Calculated properties

According to DFT (LDA), TaSbO5 (Pm, #6) (-1.6% (100) biaxial strain) has a length of lattice vector a of 3.847 Å, a cell length b of 3.752 Å, a lattice constant c of 6.583 Å, a density ρ of 6.843 g/cc, an average nearest-neighbor distance of 1.902 Å and a shortest Sb–X distance (X in the first shell) of 1.877 Å.
At the DFT-PBE level, ZrSi2O6 (C222, #21) (+1.5% (001) biaxial strain) shows a length of lattice vector a of 5.289 Å, a cell length b of 10.12 Å, a lattice constant c of 5.924 Å, a density ρ of 2.548 g/cc, an average nearest-neighbor distance of 1.671 Å and a shortest O–X distance (X in the first shell) of 1.633 Å.
At the DFT-r2SCAN level, Mo5NbN6 (C2/m, #12) shows a length of lattice vector a of 12.44 Å, a cell length b of 2.865 Å, a lattice constant c of 7.562 Å, a density ρ of 8.961 g/cc, an average nearest-neighbor distance of 2.166 Å and a β (conventional cell) of 115.5 degrees.
According to DFT-PBE, In3Cd8Co (P6_3mc, #186) has a length of lattice vector a of 9.390 Å and a lattice constant c of 7.352 Å.
At the DFT (LDA) level, Ta2VC3 (Immm) (+0.75% biaxial strain in the (100) plane) shows a length of lattice vector a of 3.044 Å, a cell length b of 4.364 Å, a lattice constant c of 9.218 Å, a density ρ of 12.17 g/cc, an average nearest-neighbor distance of 2.142 Å and a shortest Ta–X distance (X in the first shell) of 2.153 Å.
According to DFT-PBE, W2HfN3 (P2/m, #10) (at 10 gigapascals) has a length of lattice vector a of 5.244 Å, a cell length b of 2.952 Å, a lattice constant c of 8.077 Å, a density ρ of 15.63 g/cc, an average nearest-neighbor distance of 2.156 Å and a shortest Hf–X distance (X in the first shell) of 2.181 Å.
According to DFT-r2SCAN, Pt2Ge3 (Pnma) (+2.4% uniaxial strain along [001]) has a length of lattice vector a of 16.30 Å, a cell length b of 3.421 Å, a lattice constant c of 6.354 Å, a density ρ of 11.40 g/cc, an average nearest-neighbor distance of 2.513 Å and a shortest Ge–X distance (X in the first shell) of 2.499 Å.
At the DFT-PBEsol level, GeZr4O10 (I4/mmm, #139) (at 12 gigapascals) shows a length of lattice vector a of 3.497 Å, a lattice constant c of 24.77 Å, a density ρ of 6.549 g/cc, an average nearest-neighbor distance of 2.135 Å, a shortest O–X distance (X in the first shell) of 2.102 Å and a first-shell O bond distance (max.) of 2.519 Å.
According to DFT-PBE, ordered Ge0.5Si0.5O2 (Cmmm, #65) (-0.8% (001) biaxial strain) has a length of lattice vector a of 6.077 Å, a cell length b of 6.152 Å, a lattice constant c of 2.814 Å, a density ρ of 5.200 g/cc, an average nearest-neighbor distance of 1.817 Å and a shortest Ge–X distance (X in the first shell) of 1.873 Å.
At the DFT-PBEsol level, TiCrSiN (R3m, #160) (+1% (0001) biaxial strain) shows a length of lattice vector a of 2.930 Å, a lattice constant c of 18.54 Å, a density ρ of 5.130 g/cc, an average nearest-neighbor distance of 2.129 Å, a shortest Cr–X distance (X in the first shell) of 1.940 Å and a first-shell Cr bond distance (max.) of 1.940 Å.
At the DFT-PBEsol level, YPd3Ge (P4mm) (+3% biaxial strain in the (001) plane) shows a length of lattice vector a of 4.115 Å, a lattice constant c of 5.394 Å, a density ρ of 8.743 g/cc, an average nearest-neighbor distance of 2.511 Å, a shortest Y–X distance (X in the first shell) of 3.006 Å and a first-shell Y bond distance (max.) of 3.549 Å.
According to DFT-PBEsol, AlRuLa2O6 (R-3, #148) (-0.5% strain applied along the [0001] axis) has a length of lattice vector a of 5.542 Å, a lattice constant c of 12.95 Å, a density ρ of 7.258 g/cc, an average nearest-neighbor distance of 2.012 Å, a shortest O–X distance (X in the first shell) of 1.895 Å and a first-shell O bond distance (max.) of 2.032 Å.
According to DFT-PBE, scandium orthoniobate (Cmc2_1, #36) has a length of lattice vector a of 3.698 Å, a cell length b of 16.15 Å, a lattice constant c of 5.249 Å, a density ρ of 4.277 g/cc and an average nearest-neighbor distance of 1.943 Å.
According to DFT-PBE, colquiriite lithium calcium aluminium fluoride (+2% (0001) biaxial strain) has a length of lattice vector a of 5.174 Å, a lattice constant c of 9.579 Å, a density ρ of 2.812 g/cc, an average nearest-neighbor distance of 1.917 Å, a shortest F–X distance (X in the first shell) of 1.838 Å and a first-shell F bond distance (max.) of 2.072 Å. In experiments on unstrained LiCaAlF6 (P-31c), a = 5.007, c = 9.642 Å (diffraction). In experiments on unstrained LiCaAlF6 (trigonal, P-31c), the density is 2.99 g/cm³ (300 K).
At the DFT-r2SCAN level, Ir2W3Ti3 (Pmm2, #25) (-1.2% (001) biaxial strain) shows a length of lattice vector a of 4.877 Å, a cell length b of 4.980 Å, a lattice constant c of 5.011 Å, a density ρ of 14.73 g/cc, an average nearest-neighbor distance of 2.534 Å and a shortest Ti–X distance (X in the first shell) of 2.426 Å.
At the DFT-PBE level, alpha-quartz germanium(IV) oxide (-0.75% (11-20) biaxial strain) shows a length of lattice vector a of 5.067 Å, a lattice constant c of 5.723 Å, a density ρ of 4.069 g/cc, an average nearest-neighbor distance of 1.765 Å, a shortest Ge–X distance (X in the first shell) of 1.764 Å and a first-shell Ge bond distance (max.) of 1.770 Å. Experimentally, unstrained GeO2 (α-quartz type, P3121) has a = 4.987, c = 5.652 Å (299 K) and a density of 4.228 g/cm³ (298 K).
At the DFT-PBEsol level, AgAuS (Fddd) (+2.4% biaxial strain in the (001) plane) shows a length of lattice vector a of 9.784 Å, a cell length b of 10.22 Å, a lattice constant c of 9.752 Å, a density ρ of 9.175 g/cc, an average nearest-neighbor distance of 2.415 Å and a shortest S–X distance (X in the first shell) of 2.309 Å. Experimentally, unstrained AgAuS (petrovskaite) has a density of 9.44 g/cm³ (X-ray density).
According to DFT-PBEsol, TaSiC2 (P6_3mc, #186) (at 5 gigapascals) has a length of lattice vector a of 3.178 Å, a lattice constant c of 10.88 Å, a density ρ of 8.133 g/cc and an average nearest-neighbor distance of 1.940 Å.
According to DFT-PBEsol, TaP (P-6m2) (at 2.5 GPa) has a length of lattice vector a of 3.268 Å, a lattice constant c of 3.312 Å, a density ρ of 11.49 g/cc, an average nearest-neighbor distance of 2.510 Å and an average Ta-site bond length (6 nearest neighbors) of 2.510 Å. In experiments on TaP (tetragonal, I41md) at ambient pressure, the density is 11.15 g/cm³ (theoretical density).
According to DFT-PBEsol, K4HgP2 (R-3m) has a length of lattice vector a of 5.609 Å, a lattice constant c of 26.90 Å, a density ρ of 2.848 g/cc and an average nearest-neighbor distance of 2.892 Å. Experiment gives it a = 5.671 Å (single crystal, single-crystal X-ray diffraction).
At the DFT-r2SCAN level, Ta4BC (I422, #97) shows a length of lattice vector a of 5.672 Å, a lattice constant c of 4.933 Å, a density ρ of 15.63 g/cc and an average nearest-neighbor distance of 2.441 Å.
At the DFT-PBE level, TiTaAl4 (F222) shows a length of lattice vector a of 5.145 Å, a cell length b of 8.417 Å, a lattice constant c of 9.283 Å, a density ρ of 5.564 g/cc and an average nearest-neighbor distance of 2.743 Å.
According to PBE+D3(BJ), MoReS3Te (P3m1) has a length of lattice vector a of 3.286 Å, a lattice constant c of 12.21 Å, a density ρ of 7.354 g/cc, an average nearest-neighbor distance of 2.451 Å, a shortest Mo–X distance (X in the first shell) of 2.409 Å and a first-shell Mo bond distance (max.) of 2.709 Å.
According to DFT-PBEsol, double perovskite NbScBa2O6 (Fm-3m, #225) has a length of lattice vector a of 8.191 Å, a density ρ of 6.146 g/cc and an average nearest-neighbor distance of 2.184 Å. In experiments on it, a = 8.234 Å (X-ray powder diffraction).